First-principles data

Compound & Space group & Case & Functional & Cell volume per atom [Å3/atom] & observed \\
\hline
K5CuBi2 & R-3m & - & DFT (PBEsol) & 36.6 & - \\
ZrGeW$_2$Si$_2$ & Amm2, No. 38 & - & HSE06 hybrid DFT & 15.5 & - \\
Ti2GaN & P63/mmc & +0.8% uniaxial strain along [1-100] & DFT (PBEsol) & 12.7 & - \\
wurtzite InAs & P6$_3$mc, No. 186 & - & r2SCAN meta-GGA & 28.5 & InAs (F-43m): volume = 27.79 Å³/atom (diffraction) \\
CuGeF$_4$ & C2/c, No. 15 & at p = 9 GPa & r2SCAN meta-GGA & 11.7 & - \\
CsReCl$_6$ & R$\bar{3}$m, No. 166 & - & MACE-MPA-0 (machine-learned potential) & 32.7 & - \\
CrMoC$_2$ & P$\bar{6}$m2, No. 187 & - & HSE06 hybrid DFT & 9.1 & - \\
Y3Pd2Mg7 & R-3m & - & r2SCAN meta-GGA & 23.0 & - \\
Ag$_2$PbSiSe$_2$Te$_2$ & C2, No. 5 & - & DFT (PBEsol) & 27.1 & - \\
CrMoPAs$_3$ & Cm, No. 8 & - & DFT (PBEsol) & 15.0 & - \\
Heusler MnCo$_2$Ge & - & ε$_{biax}$ = +1.5% in the (001) plane & MS-PBEl & 11.6 & - \\
CoGeO$_3$ & R32, No. 155 & - & HSE06 hybrid DFT & 9.7 & CoGeO3 (C2/c): volume = 11.11 Å³/atom (diffraction) \\
TiSiO$_4$ & I4$_1$/a, No. 88 & +1.5% axial strain in the [110] direction & DFT (PBEsol) & 8.8 & - \\
YbPtAs & P$\bar{6}$2m, No. 189 & at p = 6 GPa & MACE-MPA-0 (machine-learned potential) & 18.1 & - \\
Ta2MoO8 & Cmm2 & at 5 GPa & DFT (PBEsol) & 13.5 & - \\
TlMgSbBr6 & P312 & at 2 GPa & HSE06 hybrid DFT & 32.2 & - \\